Calculated properties

Calculations on orthorhombic Ta3Al (space group Cmcm) with rSCAN yield a volume of 17.3 Å³/atom.

With DFT (r2SCAN), we obtain for lime (calcium oxide) a bulk modulus of 117 GPa. In the lab, it shows a bulk modulus of 114.7 GPa (cubic).

With DFT-PBEsol, we obtain for monoclinic Cd2Ti4SiC (space group P2/m) (1 + 1 superlattice) a reflectance at 589 nm of 52.34 %, a refractive index at 589 nm of 2.813, an extinction coefficient at 589 nm of 3.011, a refractive index at 193 nm of 1.103 and an extinction coefficient at 193 nm of 2.161.

Calculations on trigonal Ir2SnGe (space group P-3m1) (2 + 2 superlattice) with DFT (r2SCAN) yield a reflectance at 589 nm of 62.68 %, a refractive index at 589 nm of 2.112, an extinction coefficient at 589 nm of 3.599, a refractive index at 193 nm of 1.888 and an extinction coefficient at 193 nm of 2.682.

With DFT (r2SCAN), we obtain for hexagonal Ba2Ag2BiSb (space group P-6m2) (1 + 1 superlattice) an elastic Debye temperature of 201.6 K.

With DFT (r2SCAN), we obtain for orthorhombic HfTiPd2Ni2Al2 (space group Pmn2_1) (2 + 2 superlattice) a density of states within about 0.4 eV of the Fermi level of 0.638 states/eV per atom.

With DFT (r2SCAN), we obtain for orthorhombic TiAlRu (space group Pmmm) (1 + 1 superlattice) a volume of 14.5 Å³/atom.

With PET-MAD-S 1.6 (machine-learned potential), we obtain for tetragonal W2Ag2CuAl3 (space group P4mm) an elastic constant C44 of 40.14 GPa, a Poisson's ratio (Hill average) of 0.343, a longitudinal speed of sound in a polycrystal of 4.885 km/s, a transverse speed of sound in a polycrystal of 2.386 km/s and an elastic Debye temperature of 322.7 K.

Calculations on monoclinic Zr2HfTiSi4 (space group Pm) (1 + 1 superlattice) with PET-MAD-S 1.6 (machine-learned potential) yield an elastic Debye temperature of 483.6 K.

With r2SCAN+D3(BJ), we obtain for hexagonal Ti2GaO (space group P6_3/mmc) a density of states within about 0.4 eV of the Fermi level of 0.606 states/eV per atom.

Calculations on FeNiCo6Al4 (space group Pmmm) (1 + 1 superlattice) with DFT-PBEsol yield a density of 7.187 g/cm³, a mean distance to the nearest neighbour of 2.422 Å, a lattice constant a of 2.833 Å, a lattice constant b of 5.607 Å, a lattice constant c of 8.380 Å and a mean distance from Fe to its 8 nearest neighbours of 2.395 Å.

With MACE-MPA-0 (machine-learned potential), we obtain for orthorhombic V2B3 (space group Cmcm) a volume of 8.4 Å³/atom. Experimentally, it has a volume of 8.41 Å³/atom (diffraction).

With DFT (r2SCAN), we obtain for Sr2GaNbO6 (space group Fm-3m) (remark: doubtful) a hole mass (harmonic mean over directions) of 1.215 m_e.

Calculations on hexagonal PdPtTe2 (space group P-6m2) (4 + 4 superlattice) with DFT (r2SCAN) yield a formation energy of -0.28 eV/atom.

With DFT-PBEsol, we obtain for tetragonal Pt3Rh3Mg4In2 (space group P4/mmm) (1 + 1 superlattice) a shear modulus (Hill average) of 60.94 GPa, a Young's modulus (Hill average) of 160.0 GPa, an elastic constant C11 of 237.8 GPa, an elastic constant C12 of 67.20 GPa, an elastic constant C13 of 126.6 GPa and an elastic constant C33 of 164.8 GPa.

With DFT (r2SCAN), we obtain for orthorhombic Pd5Sn (space group Cmmm) a density of states within about 0.4 eV of the Fermi level of 0.690 states/eV per atom.

Calculations on V6MoFe (space group Pm-3) with hybrid DFT (HSE06) yield a theoretical band gap of 0.00 eV.

With PBEsol+DMFT, we obtain for hexagonal MoWN4 (space group P-6m2) (1 + 1 superlattice) a largest lasting moment of a d shell in the paramagnet of 0.000 μB and a largest instantaneous moment of a d shell of 1.659 μB.

With WC, we obtain for Cs2Cd2PBi (space group P4mm) a density of states within about 0.4 eV of the Fermi level of 0.112 states/eV per atom.

Calculations on tetragonal Ti8VMo (space group P4/n) (2 + 2 superlattice) with DFT (r2SCAN) yield a density of 5.270 g/cm³, a mean distance to the nearest neighbour of 2.647 Å, a lattice constant a of 7.185 Å, a lattice constant c of 6.467 Å, a mean distance from Mo to its 8 nearest neighbours of 2.643 Å and a mean distance from V to its 8 nearest neighbours of 2.681 Å.

Calculations on orthorhombic IrRhSi2 (space group Pmn2_1) (2 + 2 superlattice) with SG4 yield a formation energy of -0.85 eV/atom.

With HSEsol, we obtain for hexagonal Ni2C (space group P6_3/mmc) a density of states within about 0.4 eV of the Fermi level of 0.169 states/eV per atom.

Calculations on tetragonal Y4Ru2Zn2BC (space group P4/mmm) (1 + 1 superlattice) with hybrid DFT (HSE06) yield a density of states within about 0.4 eV of the Fermi level of 0.382 states/eV per atom.

With DFT-PBEsol, we obtain for trigonal ZnSnTe2 (space group P-3m1) (3 + 3 superlattice) a formation energy of -0.21 eV/atom.